Computed values

## NiPdCo2Fe2 (space group P4/mmm)
PBEsol results
calculated electronic band gap: 0.0 eV

## InYAl2N4 (space group Pmm2), on the lattice of InScAl2N4
PBE0 results
calculated electronic band gap: 2.7 eV

## NiCdO2 (space group P3m1), fixed CdZnO2 cell
HSE06 results
calculated electronic band gap: 0.0 eV

## SnSSe (space group C2/m), uniaxial strain ∥ [010]: -0.5%
PBE0@PBE results
calculated electronic band gap: 2.0 eV
experiment: SnSSe (alloy, P-3m1): band gap = 1.59 eV (nanostructure, diffuse reflectance)

## BiBaS2F (space group P4/nmm)
LDA (VWN) results
calculated electronic band gap: 0.8 eV

## MgGeSn2O6 (space group R3)
B3LYP results
calculated electronic band gap: 3.4 eV

## SnGe3S2Se2 (space group Pm), +1.6% biaxial strain in the (001) plane
PBE0@PBE results
calculated electronic band gap: 2.1 eV

## GeBi2Sb2Te7 (space group P3m1)
PBE0@PBE results
remark: doubtful: the step to a band edge, which was taken from another method's bands, may not hold here
calculated electronic band gap: 0.9 eV

## Co3PtPd2O6 (space group C2/m), at a pressure of 2.5 GPa
PW91 results
calculated electronic band gap: 0.0 eV

## InSbS3 (space group R3m)
HSE06@PBE results
calculated electronic band gap: 1.1 eV

## RuNbN2 (space group P3m1), at 9 GPa
SCAN results
calculated electronic band gap: 0.0 eV

## Al2GaN2As (space group P3m1)
HSE06 results
calculated electronic band gap: 0.0 eV

## Sn2PbBaO6 (space group P4/mmm)
LDA results
calculated electronic band gap: 0.9 eV

## In2PSb (space group P-4m2), P-4m2 order with 67% unlike pairs
PBE results
calculated electronic band gap: 0.0 eV

## ZrCu (space group Cmcm), biaxially strained by +3% in the (100) plane
rev-vdW-DF2 results
calculated electronic band gap: 0.0 eV

## Sn3SeTe2 (space group P-3m1), biaxially strained by +2.4% in the (0001) plane
r²SCAN results
calculated electronic band gap: 0.0 eV

## Sn4Pt (space group Ccce), biaxially strained by -3.6% in the (001) plane
r²SCAN results
calculated electronic band gap: 0.0 eV
experiment: unstrained Sn4Pt (orthorhombic Sn4Pt type, Ccce): band gap = 0 eV (metallic, no gap)

## Sn3Si2C (space group I-4m2)
PBE results
calculated electronic band gap: 0.0 eV

## Pb2ZrTiO6 (space group P4mm), +2.25% uniaxial strain along [110], other dimensions held
PBE results
calculated electronic band gap: 2.5 eV

## ferruccite (NaBF4) (space group Cmcm), +1.2% [010]/[001] shear strain
PBEsol results
calculated electronic band gap: 7.9 eV

## GeTiO4 (space group Cmmm), fixed GeSiO4 cell
HSE06 results
calculated electronic band gap: 3.2 eV

## Ga3AlP3As (space group Amm2), +2.4% uniaxial strain along [100]
PBE results
calculated electronic band gap: 1.1 eV

## alpha-Cs3Sb2Cl9 (space group P321), at a pressure of 8 GPa
LAK results
calculated electronic band gap: 2.1 eV
experiment: Cs3Sb2Cl9 (P321) at ambient pressure: optical gap = 2.96 eV (powder, diffuse reflectance)

## wurtzite ZnTe
GW (G0W0@PBE) results
calculated electronic band gap: 2.3 eV
experiment: ZnTe (P63mc): band gap = 2.3 eV (nanostructure, micro-photoluminescence of single nanowires at room temperature)